crystal & space group & system & method & result & experiment \\
\hline
(110)-oriented fcc Ag surface & - & 7.2 Å slab & LDA & N(E$_F$) 0.266 states/eV per atom & - \\
(001)-oriented orthorhombic TiSe surface & Pnma & 12.3 Å slab & PBEsol & work function 4.04 eV & - \\
orthorhombic TiV$_2$TaSi$_4$ & Pmm2 & - & PBEsol & density of states within about 0.4 eV of the Fermi energy 0.608 states/eV per atom & - \\
(110)-oriented bcc Ta surface & - & 7.0 Å slab & PBEsol & work function 4.89 eV & work function = 4.8 eV (bcc, (110) face) \\